DFT results

crystal	space group	experiment	method	bulk modulus B0 [GPa]
α-strontium phosphate	R-3m	bulk modulus 89.5 GPa (powder, room-temperature synchrotron XRD in multianvil press to 20 GPa)	rev-vdW-DF2	94